HLE17 gives a bromine atom occupying a sulfur lattice site (next to 3 Cd and 1 Mg) in monoclinic Cd1 Mg1 S1 Se1 (Pm) (sublattice concentration 1/8) a calculated widest DOS gap near the Fermi level EF of 2.334 eV and a calculated E_LUMO − E_HOMO of 0.000 eV.
r²SCAN+D3(BJ) predicts that a silicon atom occupying an indium lattice site (site 3 of 6) in a sheet of Ga2 In6 Se7 Te1 (sublattice concentration 1/12) has a calculated widest DOS gap near the Fermi level EF of 1.679 eV and a calculated E_LUMO − E_HOMO of 0.000 eV.
TASK predicts that an antimony atom occupying a tellurium lattice site (next to 2 Cd and 2 Zn) in orthorhombic Cd3 Se1 Te4 Zn2 (F222) (sublattice concentration 1/12) has a calculated widest DOS gap near the Fermi level EF of 1.720 eV and a calculated E_LUMO − E_HOMO of 0.000 eV.
r²SCAN gives S substituting for Br (site 3 of 6) in RbGaBr6 (P1) (1 in 18) (remark: doubtful) a calculated widest DOS gap near the Fermi level EF of 1.318 eV.
HSE06 predicts that a lutetium atom occupying a magnesium lattice site (6-fold site) in trigonal magnesium niobium oxide Mg3Nb6O11 (P-3m1) (sublattice concentration 1/6) has a calculated widest DOS gap near the Fermi level EF of 0.996 eV and a calculated E_LUMO − E_HOMO of 0.000 eV.
HSE06 gives a neutral missing indium atom (site 4 of 5) in monoclinic indium gallium arsenide In5Ga3As8 (Pm) (cell size N_atoms = 32) a calculated widest DOS gap near the Fermi level EF of 0.525 eV and a calculated E_LUMO − E_HOMO of 0.000 eV.
PBEsol gives a neutral missing selenium atom (site 2 of 4) in trigonal Mg1 Se2 Te1 Zn2 (P3m1) (cell size N_atoms = 48) a calculated widest DOS gap near the Fermi level EF of 0.574 eV and a calculated E_LUMO − E_HOMO of 0.574 eV.
HSE06 gives a neutral missing sodium atom in hexagonal rubidium sodium phosphide Rb2NaP (P6_3/mmc) (cell size N_atoms = 32) a calculated widest DOS gap near the Fermi level EF of 0.388 eV, a calculated E_LUMO − E_HOMO of 0.000 eV, a net spin magnetization integrated over the cell of 1 μB and a largest on-site spin moment of 0.143 μB.
r²SCANh predicts that chalcopyrite ZnGeP2 (I-42d) has a calculated widest DOS gap near the Fermi level EF of 1.995 eV and a calculated E_LUMO − E_HOMO of 1.995 eV. In the lab, it shows a band gap of 2.0 eV (single crystal, absorption edge and electroreflectance).
r²SCAN predicts that a sheet of NiO2 has a calculated widest DOS gap near the Fermi level EF of 1.839 eV and a calculated E_LUMO − E_HOMO of 1.839 eV.
HSE06 predicts that Cd2BiAsO6 (Cmc21) has a calculated widest DOS gap near the Fermi level EF of 3.688 eV and a calculated E_LUMO − E_HOMO of 3.688 eV.
HSE06 gives monoclinic calcium yttrium selenide CaY2Se4 (P2/m) a calculated widest DOS gap near the Fermi level EF of 1.983 eV and a calculated E_LUMO − E_HOMO of 1.983 eV.